{"compound": "Sc4AlN5", "space_group": "#12", "method": "PBE", "closest atom–atom distance [Å]": 2.150}
{"compound": "delta-TiN(110) surface", "system": "8.9-Å-thick slab", "method": "r2SCAN", "density of states at the Fermi level [states/eV per atom]": 0.369}
{"compound": "Li2AlInSe4", "space_group": "#82", "method": "r2SCAN", "effective mass of electrons [m_e]": 0.30}
{"compound": "wurtzite SiGe", "system": "Bi_Ge center, on 1 of 18 sublattice sites", "method": "PET-OMAD-S (machine-learned potential)", "substitutional energy [eV]": 1.35}
{"compound": "SnGeSi6", "space_group": "#111", "system": "neutral V_Ge center, 32-atom cell, chemical potentials of the pure elements", "method": "LAK", "remark": "doubtful: it includes the strain energy of another functional's geometry", "ΔEf [eV]": 2.92}
{"compound": "GaAl3PSb2As", "space_group": "Pm", "system": "Te substituting for Sb (next to 4 Al), 1 in 8", "method": "vdW-DF-cx", "remark": "doubtful: it includes the strain energy of another functional's geometry", "substitutional energy [eV]": 0.21}
{"compound": "CuP2(001) surface", "space_group": "#14", "system": "3.5-Å-thick slab", "method": "PBE", "work function Φ [eV]": 4.95}
{"compound": "ZnO", "space_group": "#216", "measured": "band gap 3.27 eV (zinc blende)", "method": "HSE06", "calculated bandgap energy [eV]": 2.30}
{"compound": "CuGa2SiN4(11-20) surface", "space_group": "#187", "system": "4.8-Å-thick slab", "method": "PBEsol", "density of electronic states g(E) within roughly 0.2 eV on either side of the Fermi level [states/eV per atom]": 0.371}
{"compound": "frankdicksonite (BaF2)", "system": "(111) facet, 10.8-Å-thick slab", "measured": "bulk BaF2 (Fm-3m): smallest direct gap 11.0 eV (far-UV reflectance)", "method": "HSE06@PBE", "calculated smallest direct gap [eV]": 8.045}
{"compound": "TiCrP(10-10) surface", "space_group": "#189", "system": "22.0-Å-thick slab", "method": "PBEsol", "remark": "doubtful", "E_surf [J m⁻²]": 2.85}
{"compound": "CdAl2S4", "space_group": "#141", "system": "In_Cd center, on 1 of 4 sublattice sites", "method": "LDA", "cell length a [Å]": 7.244, "cell length c [Å]": 10.06, "mean dopant–neighbour distance over the 4 closest atoms [Å]": 2.475, "relative variation of the volume per atom [%]": 0.733}